Computed values

## α-GeSe [Pnma], sheet, 2 layers
rev-vdW-DF2 results
electron affinity: 3.73 eV
measured: GeSe (Pnma): electron affinity = 4.27 eV (ionisation energy less the band gap)

## ordered Mg0.4Hg0.2Zn0.4Te(11-20) surface [R3m], 6.8 Å film
DFT-PBE results
electron affinity: 3.82 eV

## ordered Mg0.5Hg0.5Se(11-20) surface [R3m], 8.6 Å film
DFT-PBEsol results
electron affinity: 4.44 eV

## ordered CdS0.5Te0.5(11-20) surface [R3m], 4.4 Å film
DFT (LDA) results
electron affinity: 3.69 eV

## hexagonal lanthanum oxysulfide(10-11) surface, 6.2 Å film
DFT-r2SCAN results
electron affinity: 1.46 eV

## Sc3AlN4 [R-3m], (11-20) surface, 4.6 Å film
DFT-HSE06 results
electron affinity: 2.86 eV

## HfTiO4 [Pc], (010) surface, 4.9 Å film
DFT (LDA) results
electron affinity: 4.62 eV

## TiWO5 [Pmn21], (100) surface, 5.7 Å film
revPBE results
electron affinity: 4.98 eV